First-principles data

Crystal	Space group	observed	Method	Theoretical band gap [eV]
In7Ga8SbP16	I-42m	-	r²SCANh	0.59
beryllium titanium nitride (Be2TiN2)	P63/mmc, no. 194	-	DFT-HSE06	1.30
Sr2PtO3	Pmm2	-	DFT-HSE06	1.91
calcium scandium oxide (Ca9Sc2O12)	C2/m, no. 12	-	DFT-HSE06	4.51
RbSn12Te12I	R-3	-	DFT-HSE06	0.56
Y4PoTe5	Cm	-	DFT-HSE06	1.04
intermetallic TaPd3	P63/mmc, no. 194	-	DFT-r2SCAN	0.00
GeAs	C2/m	band gap = 0.8 eV (monoclinic layered, single crystal, 77 K, scanning tunnelling spectroscopy)	DFT-HSE06	1.26
calcium magnesium telluride (CaMg3Te4)	R-3m, no. 166	-	DFT-HSE06	2.18
O36SnTa2W2Zr12	C2, no. 5	-	DFT-HSE06	2.75
cerium tantalum carbide (CeTaC2)	Pnma, no. 62	-	DFT-r2SCAN	0.00
BrPS2Zn4	Pc, no. 7	-	DFT-HSE06	3.06